{"formula": "Magnéli phase Ti9O17", "case": "(010) plane strained biaxially by -1%", "xc": "r²SCAN+D3(BJ)-ATM", "V/N [Å³ per atom]": 10.3, "lab value": "unstrained Ti9O17 (P-1): volume = 10.53 Å³/atom (diffraction)"}
{"formula": "tetragonal Mg2Ta2Sc", "sg": "I4/mmm", "xc": "MS2", "V/N [Å³ per atom]": 19.8}
{"formula": "orthorhombic LaPdZn", "sg": "Pnma", "case": "+1% [001] uniaxial strain", "xc": "hybrid DFT (HSE06)", "V/N [Å³ per atom]": 22.0}
{"formula": "rhombohedral In7Te10", "sg": "R32", "case": "at 4.5 GPa", "xc": "DFT (r2SCAN)", "V/N [Å³ per atom]": 32.4, "lab value": "In7Te10 (R32) at ambient pressure: volume = 35.52 Å³/atom (diffraction)"}
{"formula": "rhombohedral SrB2PbO6", "sg": "R-3", "xc": "DFT (r2SCAN)", "V/N [Å³ per atom]": 12.7}
{"formula": "K2TeI2Br2", "sg": "Pmmn", "xc": "hybrid DFT (HSE06)", "V/N [Å³ per atom]": 42.1}
{"formula": "rhombohedral Hg2CrAl3O8", "sg": "R-3m", "xc": "DFT (PBEsol)", "V/N [Å³ per atom]": 11.0}
{"formula": "monoclinic Mg2Hf2Pt4SbAs3", "sg": "C2", "case": "(001) plane strained biaxially by -1.6%", "xc": "SevenNet-l3i5 (machine-learned potential)", "V/N [Å³ per atom]": 19.9}
{"formula": "monoclinic KNaThCl6", "sg": "Cm", "xc": "DFT (PBEsol)", "V/N [Å³ per atom]": 32.4}
{"formula": "monoclinic Ga3Al5PAs7", "sg": "Pm", "case": "+1.6% [001] uniaxial strain", "xc": "hybrid DFT (HSE06)", "V/N [Å³ per atom]": 22.8}
{"formula": "hexagonal Zr6MnSn2", "sg": "P-62m", "case": "at 8 GPa", "xc": "DFT (PBEsol)", "V/N [Å³ per atom]": 19.5}
{"formula": "tetragonal Pb4MgSe2Te3", "sg": "I4mm", "xc": "GFN1-xTB (tight binding)", "V/N [Å³ per atom]": 27.1}
{"formula": "tetragonal CsBe4Sb3", "sg": "P4/mmm", "xc": "DFT (r2SCAN)", "V/N [Å³ per atom]": 23.6}
{"formula": "tetragonal CaRuO4", "sg": "I4_1/amd", "xc": "DFT (r2SCAN)", "V/N [Å³ per atom]": 14.8}
{"formula": "InGa2P2Sb", "sg": "Imm2", "case": "+1.5% biaxial strain in the (010) plane", "xc": "PET-OMAD-S (machine-learned potential)", "V/N [Å³ per atom]": 24.6}
{"formula": "NbCr2B4", "sg": "Immm", "xc": "DFT (r2SCAN)", "V/N [Å³ per atom]": 8.7}
{"formula": "monoclinic C8H7Cl4N2O2", "sg": "P2_1/m", "case": "at 3 GPa", "xc": "HSE06+D3(BJ)", "V/N [Å³ per atom]": 10.4, "lab value": "C8H7Cl4N2O2 (P21/m) at ambient pressure: volume = 11.99 Å³/atom (100 K, diffraction)"}
{"formula": "cubic RuAg", "sg": "Pm-3m", "xc": "DFT-LDA", "V/N [Å³ per atom]": 14.5}
{"formula": "rhombohedral In3IrO6", "sg": "R-3", "xc": "DFT (r2SCAN)", "V/N [Å³ per atom]": 12.8}
{"formula": "cubic Zr3TiS", "sg": "Pm-3m", "xc": "SCAN", "V/N [Å³ per atom]": 22.1}
{"formula": "LaY3Ge2Mo2O16", "sg": "C2", "case": "-1.5% biaxial strain in the (010) plane", "xc": "DFT (r2SCAN)", "V/N [Å³ per atom]": 12.1}
{"formula": "hexagonal ZrNbGe2", "sg": "P-6m2", "case": "at 5 GPa", "xc": "DFT (r2SCAN)", "V/N [Å³ per atom]": 18.5}
{"formula": "rhombohedral Sr3Cr2C8", "sg": "R-3m", "xc": "DFT (r2SCAN)", "V/N [Å³ per atom]": 14.8}
{"formula": "monoclinic Rb2K2Zn2SiGe", "sg": "Cm", "xc": "PET-MAD-S 1.6 (machine-learned potential)", "V/N [Å³ per atom]": 32.8}
{"formula": "TiAl3-type Pd3In", "sg": "I4/mmm", "case": "-3% biaxial strain in the (001) plane", "xc": "DFT (PBEsol)", "V/N [Å³ per atom]": 15.4}
{"formula": "Pb3SeTe2", "sg": "Immm", "xc": "PET-OMAD-S (machine-learned potential)", "V/N [Å³ per atom]": 31.8}
{"formula": "PbAl2HfO6", "sg": "Amm2", "xc": "DFT (PBEsol)", "V/N [Å³ per atom]": 11.1}
{"formula": "triclinic C16H11IO", "sg": "P1", "xc": "HSE06+D3", "V/N [Å³ per atom]": 11.2}
{"formula": "hexagonal Ti2Se", "sg": "P6_3/mmc", "xc": "DFT (r2SCAN)", "V/N [Å³ per atom]": 17.5, "lab value": "Ti2Se (Pnnm): volume = 16.46 Å³/atom (diffraction)"}
{"formula": "tetragonal CrAu2", "sg": "I4/mmm", "xc": "DFT-LDA", "V/N [Å³ per atom]": 15.7}
{"formula": "tetragonal Hg2Zn3S4Se", "sg": "I-4m2", "xc": "PET-MAD-S 1.6 (machine-learned potential)", "V/N [Å³ per atom]": 22.6}
{"formula": "tetragonal perovskite monostrontium ruthenate", "sg": "I4/mcm", "xc": "DFT (r2SCAN)", "V/N [Å³ per atom]": 12.2, "lab value": "SrRuO3 (Pnma): volume = 12.08 Å³/atom (diffraction)"}